DFT results

We ran DFT (PBEsol) on hafnium oxide (001) [Pbca, #61] (thickness t = 10.1 Å) and found that its ionization potential is 7.29 eV.
When the (111) surface of Mo [Im-3m] (7.2 Å film) is calculated with PET-MAD-S 1.6 (machine-learned potential), the surface energy per unit area is 3.36 J m⁻². Measurements on Mo (Im-3m) find a mean surface energy of 1.96 J/m² (solid at melting point).
When SbBN₂ (11-20) [R3m, #160] (thickness t = 8.6 Å) is calculated with PBE+D3 (remark: doubtful: the cells may differ in a second way, such as a distortion that only some of them made, so their differences needn't come from the stated change), the EA is 2.69 eV.
We ran DFT (PBEsol) on a neutral P-site vacancy (V_{P}) (site 2 of 6) in InAl₅P₆ [P3m1, #156] (48-atom supercell, referenced to the pure elements) and found that its defect formation enthalpy ΔH_f is 3.89 eV.
When ordered PbCdS₀.₅Se₁.₅ [Pm, #6] is calculated with MACE-MPA-0 (machine-learned potential), the VRH shear modulus G is 16.96 GPa, the Hill-averaged Young's modulus is 45.21 GPa and the VRH Poisson's ratio is 0.333.
When the (11-20) surface of Li2ClI [R-3m] (4.0 Å film) is calculated with RPBE, the EA is 1.44 eV.
We ran DFT (PBEsol) on Ga₄Al₂Sb₂PN₃ [Pm, #6] and found that its crystal density is 4.944 g cm⁻³, its average distance from each atom to its closest neighbor is 2.081 angstrom, its lattice constant a is 6.995 angstrom, its unit-cell edge length b is 3.308 angstrom, its cell parameter along the c axis is 9.439 angstrom and its angle β between the conventional lattice vectors a and c is 92.99 deg.
When a sheet of PdPtSTe [R3m] (1 layer) is calculated with optB88-vdW, the near-Fermi-level density of states (DOS, window half-width ≈ 0.2 eV) is 0.681 states/eV per atom.
When yttrium indium oxide [Pm, #6] is calculated with revPBE (remark: doubtful: it includes the strain energy of another functional's geometry), the enthalpy of mixing ΔH_mix from the P21/m end members Y₂O₃ and In₂O₃ is 17.09 meV per atom.
We ran DFT-LDA on thorite (thorium silicate) (remark: doubtful: it includes the strain energy of another functional's geometry) and found that its formation energy is -3.75 eV atom⁻¹. Measurements on it find a formation enthalpy of -2118 kJ/mol (by oxide melt solution calorimetry).
We ran PET-OMat-S (machine-learned potential) on InAlS3 [R3c] and found that its cell volume per atom is 19.9 Å^3/atom.
When Mg₂ZnCd₃O₆ [Cm, #8] is calculated with DFT (PBE), the cell volume per atom is 14.5 Å^3/atom.